We ran DFT-HSE06 on the Ca-Ir-Ga-Sn compound CaIrGaSn in Cmc21 (at 2 GPa) and found that its average volume per atom is 20.1 Å³ per atom.
We ran MACE-MPA-0 (machine-learned potential) on Si4AsN3O2 in P1 (P1 order with 54% unlike pairs) and found that its average volume per atom is 14.1 Å³ per atom.
When Eu2O2Se in P-3m1 (+3% uniaxial strain along [11-20]) is calculated with DFT-PBEsol, the average volume per atom is 18.2 Å³ per atom.
When Cu4SiGeS6 in P1 is calculated with AM05, the average volume per atom is 17.8 Å³ per atom.
We ran DFT-PBEsol on the Mg-Pd-Zn compound MgPd4Zn4 in I4/mmm and found that its average volume per atom is 14.2 Å³ per atom.
We ran DFT-PBEsol on the Hf-Mn-Ir compound Hf2Mn3Ir in R-3m (spins 120° order) and found that its average volume per atom is 14.4 Å³ per atom.
When the Pd-Ni compound PdNi5 in C2/m (spins alternating (010) planes) is calculated with DFT-PBEsol, the average volume per atom is 11.1 Å³ per atom.
When HfSi4C4Sn in Cm (-3% biaxial strain in the (001) plane) is calculated with GAM, the average volume per atom is 13.0 Å³ per atom.
We ran DFT-HSE06 on the hafnium palladium oxide HfPd2O6 in P-31m and found that its average volume per atom is 11.0 Å³ per atom.
When Bi3Se3O2 in I4/mmm (at 4 GPa) is calculated with rev-vdW-DF2, the average volume per atom is 21.7 Å³ per atom.
When the barium tin copper selenide BaSnCuSe3 in P21/m (-2% biaxial strain in the (010) plane) is calculated with MACE-MPA-0 (machine-learned potential), the average volume per atom is 27.6 Å³ per atom.
When C6H7NSe3 in P21/m is calculated with rVV10, the average volume per atom is 12.9 Å³ per atom.
We ran PET-OMAD-S (machine-learned potential) on ordered Sr0.5Ca0.5F2 in P4/mmm (-3% biaxial strain in the (001) plane) and found that its average volume per atom is 14.0 Å³ per atom.
We ran LAK on the Fe-Al-Sn compound FeAlSn in I4mm (+0.75% biaxial strain in the (001) plane) (remark: doubtful) and found that its average volume per atom is 17.2 Å³ per atom.
We ran DFT-HSE06 on ZrPb in Cmcm and found that its average volume per atom is 24.5 Å³ per atom.
When K2MgC2O6 in R-3m is calculated with rSCAN, the average volume per atom is 11.8 Å³ per atom.
When MnTiF6 (manganese(II) hexafluorotitanate) in P-1 is calculated with DFT-r2SCAN, the average volume per atom is 13.8 Å³ per atom.
We ran PET-MAD-S 1.6 (machine-learned potential) on the niobium cobalt nickel silicide NbCo2NiSi5 in P3m1 and found that its average volume per atom is 13.4 Å³ per atom.
We ran optB86b-vdW on ordered In0.2Al0.8Sb0.4As0.6 in I-4m2 and found that its average volume per atom is 26.9 Å³ per atom.
When the Mn-Co-Al compound MnCo2Al4 in R-3m is calculated with DFT-PBEsol, the average volume per atom is 13.1 Å³ per atom.
We ran DFT-r2SCAN on Sr2BiSbO6 in R-3 (at 8 GPa) and found that its average volume per atom is 14.1 Å³ per atom.
When the hafnium zirconium niobium telluride HfZr2NbTe8 in P2/m is calculated with HSE06+D3(BJ), the average volume per atom is 26.5 Å³ per atom.
When V5B6 in Cmmm is calculated with DFT-PBEsol, the average volume per atom is 8.5 Å³ per atom.
When VPd4Au3 in Fmmm (-3% biaxial strain in the (001) plane) is calculated with DFT-r2SCAN, the average volume per atom is 15.5 Å³ per atom.
We ran DFT-r2SCAN on the Ag-Au-Al compound Ag3Au5Al6 in Amm2 (at 10 GPa) and found that its average volume per atom is 15.3 Å³ per atom.
When the Fe-Co-Pt compound FeCo3Pt in P21/m is calculated with DFT-PBEsol, the average volume per atom is 11.7 Å³ per atom.
We ran rVV10 on C34H44 in P-1 (at 1.5 GPa) (remark: doubtful: the cell isn't fully relaxed) and found that its average volume per atom is 7.5 Å³ per atom. Measurements on C34H44 (P-1) at ambient pressure find a volume of 8.63 Å³/atom (223 K, diffraction).
When the yttrium tungsten oxide YWO4 in Cmmm (+3% biaxial strain in the (010) plane) is calculated with SevenNet-l3i5 (machine-learned potential), the average volume per atom is 14.3 Å³ per atom.
When the hafnium platinum sulfide HfPt2S6 in P-31m is calculated with r2SCAN+D3(BJ), the average volume per atom is 20.7 Å³ per atom.
When C20H10N4S2 in P-1 (at 3 GPa) is calculated with rVV10, the average volume per atom is 9.7 Å³ per atom.
We ran DFT-PBEsol on the thallium rhodium fluoride Tl2RhF6 in Fm-3m (-3% uniaxial strain along [110]) and found that its average volume per atom is 16.7 Å³ per atom.
When the Nb-Mo-Co compound Nb5MoCo4 in P4/mmm is calculated with DFT-PBEsol, the average volume per atom is 14.3 Å³ per atom.